## Ni2MgGe (Fm-3m)
MACE-MPA-0 (machine-learned potential) results
B0: 123 GPa

## LiBiI₄ (Imma), -1% biaxial strain in the (001) plane
PBE results
remark: doubtful
directional harmonic mean hole mass ⟨1/mh*⟩⁻¹: 1.405 m₀

## TiHfCN (P4/mmm)
LDA results
density of states within about 0.2 eV of the Fermi energy: 0.276 states/eV per atom
average band velocity magnitude at EF: 6.963 10⁵ m/s

## Li₂AuP (P6₃/mmc), +2.4% biaxial strain in the (0001) plane
PBEsol results
a: 4.333 Å
lattice parameter c: 7.670 Å
D_calc: 6.439 g/cm^3
mean distance to the closest neighbouring atom: 2.520 Å
shortest Au–neighbor distance in the first coordination shell: 2.502 Å
longest Au bond length in the first coordination shell: 2.502 Å

## TiMoSi₄ (Amm2)
PBE results
remark: doubtful: it includes the strain energy of another functional's geometry
enthalpy of formation: -0.32 eV per atom

## KAuO₂ (Cmcm), +1% uniaxial strain along [001]
PBE results
mean atomic volume: 20.7 Å³ per atom
expt.: unstrained KAuO2 (Pmmm): volume = 15.75 Å³/atom (diffraction)

## SiGa (F4̄3m)
LDA results
remark: doubtful
mean atomic volume: 21.1 Å³ per atom

## 3R-CuAlO₂
GW (G0W0 from PBE) results
computed minimum vertical band gap: 3.544 eV

## HfZrTiSiO₈ (I4̄m2), -1% biaxial strain in the (110) plane
HSE03 results
computed minimum vertical band gap: 5.168 eV

## ordered Nb₀.₅Ta₀.₅N (P3̄m1)
PBEsol results
mean atomic volume: 10.7 Å³ per atom

## ordered W₀.₇₅Mo₀.₂₅O₃ (P4)
WC results
computed minimum vertical band gap: 0.691 eV

## Zn₇S₄Se₃ (R3m)
MACE-MPA-0 (machine-learned potential) results
mean atomic volume: 21.7 Å³ per atom

## GeBiSb3Te7 (P3m1), -3.6% biaxial strain in the (0001) plane
rev-vdW-DF2 results
a: 4.170 Å
lattice parameter c: 24.69 Å
D_calc: 6.879 g/cm^3
mean distance to the closest neighbouring atom: 3.006 Å
shortest Ge–neighbor distance in the first coordination shell: 2.961 Å
longest Ge bond length in the first coordination shell: 2.964 Å

## rock salt YSe, +2.4% biaxial strain in the (001) plane
PBEsol results
minimum optical phonon frequency ω_min at the Γ point (imaginary modes negative): 183.0 1/cm

## orthorhombic KNbO₃
r2SCAN results
mean atomic volume: 13.0 Å³ per atom
expt.: volume = 12.94 Å³/atom (diffraction)

## Co3NiPt4 (Im-3m)
PET-OMat-S (machine-learned potential) results
remark: without LO-TO splitting
ω_max(Γ): 222 1/cm

## SbGa₃P₃As (Cm)
PBE results
mean distance d_avg of the 4 nearest atoms from the Sb site: 2.696 Å

## Hf₄Sn₂SiGeO₁₆ (P4̄m2), +0.8% uniaxial strain along [110]
r2SCAN results
strain-induced change in total energy: 0.251 meV/atom
σ (uniaxial, tension positive): 0.932 GPa

## Li₂PbGeTe₄ (I4̄)
SevenNet-0+D3(BJ) (machine-learned potential) results
G_VRH: 2.80 GPa
Young's modulus (Voigt–Reuss–Hill average): 8.10 GPa
second-order elastic constant C11: 26.95 GPa
second-order elastic constant C12: 24.55 GPa
second-order elastic constant C13: 24.21 GPa
second-order elastic constant C33: 35.37 GPa

## Si₈C₇Ge (Pm), +2.4% uniaxial strain along [001]
LAK results
density of states within about 0.4 eV of the Fermi energy: 0.062 states/eV per atom

## Nb₂S₅ (P2/m), at 4 GPa
PBE results
remark: doubtful: it includes the strain energy of another functional's geometry
relative enthalpy ΔH vs. the I4/mmm polymorph: -328.7 meV/atom

## Hf4TiC5 (Immm), +0.8% biaxial strain in the (100) plane
PBEsol results
mean atomic volume: 12.0 Å³ per atom

## Cd₂HfSiN₄ (Pc)
PBE results
computed E_gap: 1.36 eV

## vacancy-ordered double perovskite Cs₂SnCl₆ (Fm3̄m), +0.8% uniaxial strain along [001]
LDA results
remark: doubtful
directional harmonic mean hole mass ⟨1/mh*⟩⁻¹: 1.311 m₀